Calculated properties

| crystal | space group | case | functional | calculated minimum vertical band gap [eV] | expt. |
|---|---|---|---|---|---|
| MoSeTe | P63mc | +1% biaxial strain in the (0001) plane | PBE | 1.211 | - |
| β-tridymite silicon dioxide | - | - | LAK | 5.576 | SiO2 (P42/mnm): optical gap = 8.75 eV (single crystal, 290 K, optical absorption threshold) |
| lanthanum yttrium aluminum oxide LaYAl2O6 | #155 | +1.2% (0001) biaxial strain | LDA | 4.465 | - |
| Ge2As2Te5 | P-3m1 | +1.2% biaxial strain in the (0001) plane | HSE03 | 0.538 | - |
| ZnCdGe2O6 | #146 | - | PBEsol | 2.078 | - |
| ReO3-type tungstic oxide | - | under biaxial strain of +2% in the (001) plane, other dimensions fixed | HSE06 | 2.500 | unstrained WO3 (P21/c): smallest direct gap = 3.5 eV (direct optical gap, photoelectrochemical) |
| Ga5InP5As | #156 | - | HSE06@PBE | 1.497 | - |
| A-type Lu2O3 | P-3m1 | +0.75% biaxial strain in the (0001) plane | LAK | 4.421 | unstrained Lu2O3 (cubic, Ia-3): band gap = 5.8 eV |
| titania(B) | #12 | -1.5% (001) biaxial strain | PBEsol | 3.078 | unstrained TiO2 (anatase, I41/amd): smallest direct gap = 3.98 eV (experiment quoted from earlier work) |
| tantalum mononitride | #109 | -0.5% (110) biaxial strain | PBEsol0 | 1.877 | - |
| Y3Si6N11 | #100 | +1.5% (001) biaxial strain | r2SCAN | 3.541 | - |
| ZrSi2O6 | #5 | - | PBE | 5.371 | - |
| gamma-Ge3N4 | Fd-3m | - | PBE | 1.898 | - |
| W4S3Se5 | P3m1 | +2.25% uniaxial strain along [0001], other dimensions held | HSE06@PBE | 1.418 | - |
| wurtzite boron monophosphide | #186 | -0.5% (0001) biaxial strain | r2SCAN | 2.974 | BP (F-43m): smallest direct gap = 4.25 eV (film, photo- and electroreflectance) |
| In3P2As | #9 | uniaxial [001] strain of +0.5% | PBE0@PBE | 1.574 | - |